Cu3Au-type InNi3, uniaxial strain ∥ [110]: +2% | PBEsol+DMFT | calculated energy band gap: 0.00 eV [experiment: unstrained InNi3 (P63/mmc): band gap = 0 eV (a metal, no gap)]
Zn2Ba2Sb2O [P6_3/mmc] | r2SCAN meta-GGA | formation energy: -1.33 eV/atom
CaH4O2BrCl [Imm2] | MACE-MPA-0 (machine-learned potential) | arithmetic mean of the Voigt and Reuss shear moduli: 5.39 GPa | E_VRH: 14.87 GPa | VRH Poisson's ratio: 0.379 | longitudinal wave velocity of the polycrystalline aggregate: 3.817 km s⁻¹ | aggregate shear-wave velocity V_S: 1.685 km s⁻¹ | elastic-constant Debye temperature T_D: 213.7 K
WSSe [R3m], +0.5% biaxial strain in the (0001) plane | rev-vdW-DF2 | V/N: 19.4 Å^3/atom
AlAgGeS4 [I-4] | HSE06 hybrid DFT | calculated smallest valence-to-conduction band gap at the same k-point: 3.627 eV
Cu3AgCo [R3m] | DFT (PBEsol) | density of states N(E) averaged over approximately E_F ± 0.2 eV: 0.583 states/eV per atom | spin polarization ratio near the Fermi energy: -48.14 % | arithmetic mean of the Voigt and Reuss shear moduli: 60.43 GPa | E_VRH: 161.4 GPa | C11: 278.8 GPa | C12: 127.2 GPa
NiRhP [F-43m] | OFR2 | formation energy: -0.62 eV/atom
Pb3SnSSe2Te [Pmm2] | PET-OMat-S (machine-learned potential) | V/N: 30.4 Å^3/atom
Te2AsPI2 [Pm] | HSE06+D3 | highest Γ-point phonon frequency of the simulation cell: 299.0 cm^-1 | energy of mixing ΔE_mix (reference states: TeAsI and TePI, both in space group P3m1): -2.517 meV/atom
ZnSc2Mg2 [I4/mmm] | SCAN+rVV10 | V/N: 21.1 Å^3/atom
BaMg2S3 [P-3m1] | DFT-LDA | calculated smallest valence-to-conduction band gap at the same k-point: 1.948 eV
Sn4GeS5 [I4] | r2SCAN meta-GGA | V/N: 24.2 Å^3/atom
ScGaN2 [Pmn21] | r2SCAN meta-GGA | lowest zone-center optical phonon frequency (negative if imaginary): 138.0 cm^-1 | average κ_L at 300 K: 49.94 W/m·K | isotopically pure lattice thermal conductivity κ_pure at 300 K, averaged over x, y and z: 51.46 W/m·K
RuCo2Si2 [I4/mmm], (001) biaxial strain, ε = -1% | DFT (PBEsol) (remark: without LO-TO splitting) | top zone-centre optical mode: 528 cm^-1
AlSc2F9 [P-3m1] | r2SCAN meta-GGA | lowest zone-center optical phonon frequency (negative if imaginary): 63.70 cm^-1 | average ε_∞: 2.045 | isotropically averaged refractive index n(λ → ∞): 1.430 | refractive index difference n_e − n_o: 0.001
LiCo5 [P4/mmm] | DFT (PBEsol) | V/N: 10.8 Å^3/atom